First-principles data

Ta2Si (I4/mcm)
functional: r²SCAN
current spin polarization (I_maj − I_min)/(I_maj + I_min): 0.00 %
minimum plasma frequency over all directions: 3.29 eV
maximum plasma frequency over all directions: 3.95 eV
product of bulk resistivity and electron mean free path: 17.2 10⁻¹⁶ Ω m²
ρ_0λ along the optimal transport axis: 14.9 10⁻¹⁶ Ω m²
resistivity scaling figure of merit ρ_0 × λ (worst axis): 18.7 10⁻¹⁶ Ω m²

Ca6 O8 Sn1 (Fm3̄m, cubic)
functional: HSE
net magnetization: 0.0 μB per atom

Mg4 Mo2 O9 (P3̄c1, trigonal)
functional: HSE
volume: 10 Å3/atom

AuPb3 (I-42m)
functional: r²SCAN
current spin polarization (I_maj − I_min)/(I_maj + I_min): 0.00 %
minimum plasma frequency over all directions: 3.38 eV
maximum plasma frequency over all directions: 4.71 eV
product of bulk resistivity and electron mean free path: 20.9 10⁻¹⁶ Ω m²
ρ_0λ along the optimal transport axis: 15.2 10⁻¹⁶ Ω m²
resistivity scaling figure of merit ρ_0 × λ (worst axis): 25.7 10⁻¹⁶ Ω m²

Ca1 F6 Mg2 (C2/m, monoclinic)
functional: GW (G0W0 from r2SCAN)
computed bandgap: 12.2 eV

Mn5Al (Cmmm)
functional: r²SCAN
ΔH_f: -0.1 eV/atom

Cd2 Mg1 S3 (Cmc2₁, orthorhombic)
functional: r2SCAN's bands fitted to HSE06's (with spin-orbit coupling)
signed HSE06+SOC energy gap of the underlying bands (negative = overlap): 2.92 eV

La4Bi3 (I-43d)
functional: r2SCAN+rVV10, Reuss's bound at 300 K
Reuss bulk modulus at room temperature from dispersion-corrected r2SCAN: 49.9 GPa

Ba2 Cu2 La1 O8 Ta1 (P4/mmm, tetragonal)
functional: r²SCAN
density ρ: 7.41 g/cm3
energy above the convex hull of competing phases: -21 meV/atom
atomization energy per atom: 5.97 eV/atom

Co1 K6 Se4 (P6₃mc, hexagonal)
functional: HSE
computed minimum vertical gap between the valence and conduction bands: 2.66 eV

Al1 H6 Li1 Mg1 (P321, trigonal), temperature: 300, mass of: Mg, mass: 137.0
functional: Boltzmann equation in r2SCAN, with Mg's mass set to 137
average lattice thermal conductivity at room temperature (BTE, r2SCAN) with the atomic mass of one element changed: 7.49 W m⁻¹ K⁻¹
κ_lat (avg., isotopically pure, 300 K, r2SCAN-BTE, mass of one element modified): 8.38 W m⁻¹ K⁻¹
mean relative phonon linewidth at room temperature (BTE, r2SCAN, one element's mass changed): 1.60 %
share of κ_lat due to interband phonon tunnelling at room temperature (r2SCAN, Boltzmann equation, mass substitution on one element): 3.00 %
r2SCAN BTE 4ph share of heat-carrying phonon scattering at room temperature with mass substitution on one element: 8.0 %
phonon MFP at 50% κ_L accumulation at room temperature from the r2SCAN BTE with the atomic mass of one element modified: 162.1 nm

N4 Sc3 Ti2 (P3̄m1, trigonal)
functional: r²SCAN
reflectance difference between polarizations at 633 nm: 1 points

ordered CdTe₀.₂₅Se₀.₇₅(102) surface (I4̄2m, tetragonal)
functional: r2SCAN+rVV10
E_surf: 0.4 J/m^2

Ir1 O7 Y3 (Cmcm, orthorhombic)
functional: r2SCAN with the gap of HSE06, with independent particles
extinction coefficient k of the film at 193 nm: 0.43
refractive index n of the film at 193 nm: 2.39

HgIn4P4S (Cm)
functional: r2SCAN+rVV10 with independent particles and HSE06's gap
polarization-dependent absorption edge shift: 0.05 eV
electronic contribution to the relative permittivity at the independent-particle level: 8.88
α(589 nm): 5.95 per μm

Al4 Ni1 Sr1(001) surface (Pmma, orthorhombic), without spin polarization
functional: r²SCAN
E_surf: 0.8 J/m^2

zinc blende BP
functional: r2SCAN+rVV10
highest AO figure of merit for longitudinal acoustic waves: 3.07 10⁻¹⁵ s³/kg
maximum Brillouin figure of merit n⁷p²/(ρv): 197.1 10⁻⁹ m² s/kg
pressure dependence of the mean index of refraction d⟨n⟩/dP: -0.52 10⁻³ per GPa
highest photoelastic stress coefficient: 8.70 per TPa

Zn2GeS4 (I-4)
functional: HSE
electron complexity factor (HSE06): 1
smallest principal electron effective mass (HSE06): 0.26 m0
largest principal electron effective mass (HSE06): 0.31 m0
smallest HSE06-calculated vertical energy difference between the electron band and the next band near the CB edge: 0.82 eV
assured N_v*K* for electrons (HSE06): 0.9
assured DOS mass m_d* for electrons from HSE06: 0.26 m0

S6 Sc3 Y1 (R3̄, rhombohedral)
functional: Boltzmann equation in r2SCAN+rVV10
Wigner coherence term as a fraction of the total lattice thermal conductivity at room temperature (r2SCAN, Boltzmann transport): 13.30 %
lattice thermal conductivity anisotropy ratio κ_max/κ_min at room temperature (BTE, r2SCAN): 1.13
r2SCAN BTE phonon thermal conductivity κ_ph in the direction of poorest heat conduction at room temperature: 3.08 W m⁻¹ K⁻¹
mean fractional phonon linewidth at room temperature from r²SCAN Boltzmann transport calculations: 2.16 %
direction-averaged lattice thermal conductivity κ_L at room temperature from dispersion-corrected r2SCAN: 3.21 W m⁻¹ K⁻¹

B5 Pr2 (C2/c, monoclinic)
functional: r²SCAN
volume: 14 Å3/atom
measured: volume 13.57 Å³/atom (diffraction)

Bi5 Cs1 S8 (C2/m, monoclinic)
functional: r2SCAN+rVV10
net magnetization: 0.0 μB per atom

alpha-GaF₃, temperature: 300
functional: HSE
κ_L,c (300 K, BTE, HSE06): 10.05 W m⁻¹ K⁻¹

ordered GeSe₀.₇₅S₀.₂₅ (P1̄, triclinic)
functional: AMSET without the carriers' screening of phonons (r2SCAN's bands fitted to HSE06's, with spin-orbit coupling)
μ_e (AMSET, 300 K): 190 cm2/V·s
peak n-type thermoelectric power factor S²σ at room temperature from AMSET: 40.4 μW/(cm K²)
Seebeck coefficient calculated with AMSET at room temperature and an electron concentration of 10¹⁹ cm⁻³: -312 μV K⁻¹
maximum n-type thermoelectric figure of merit at room temperature for an assumed κ_L: 0.71
μ_e (AMSET, 300 K, second-best axis): 115 cm2/V·s
electron POP scattering rate at room temperature (undoped crystal): 25.5 per ps

Fe7 Ni5 (P4/mmm, tetragonal)
functional: r²SCAN
highest magnetic moment on any atom: 3.02 Bohr magnetons
saturation magnetisation μ_0M_s: 1.99 T
absolute spin polarisation at the Fermi level: 61 %
lowest energy among non-FM spin configurations, referenced to FM: 40 meV per magnetic atom

Hf2TiN3 (I4/mmm)
functional: r²SCAN
volume: 11 Å3/atom

Cd1 Mg1 Se4 Zn2 (I4̄2m, tetragonal)
functional: G0W0 from r2SCAN (with r2SCAN's spin-orbit coupling added)
computed lowest direct energy gap at the G0W0 level including spin–orbit interaction: 2.70 eV
computed ΔE_g (direct minus fundamental, SOC-corrected G0W0): 0.00 eV

MgBe2Se3 (Cmc21), temperature: 300
functional: r²SCAN
lattice contribution to the c-axis thermal conductivity at room temperature from Boltzmann transport theory at the r2SCAN level: 20.87 W m⁻¹ K⁻¹

Cu2 Te3 Y1 (C2/m, monoclinic)
functional: r²SCAN
computed bandgap: 0.0 eV

tetragonal Pt₂Si(101) surface
functional: GGA-PBEsol
E_surf: 1.5 J/m^2

Al5 Fe1 Ni1(001) surface (Cmcm, orthorhombic), without spin polarization
functional: r²SCAN
E_surf: 1.6 J/m^2

Ba1 Cu2 O2 (I4₁/amd, tetragonal)
functional: r2SCAN+rVV10
G: 23 GPa
elastic modulus: 64 GPa

LaZnSbO (P4/nmm)
functional: a fit to the RPA's screening (on r2SCAN's bands)
inverse screening length μ: 1.27 Å⁻¹